Calculated properties

Ga3AlN4 [Cm], shear strain of +3% between the [001] and [010] directions; PBE0@PBE; calculated lowest direct band-gap energy E_dir 4.496 eV; vs lab value: Ga3AlN4 (alloy, P63mc): band gap = 3.95 eV (film, 106 nm, 300 K, spectroscopic ellipsometry)
VTlLi2O4 [P2/c]; PBE+U; magnetic moment 0.00 μB/atom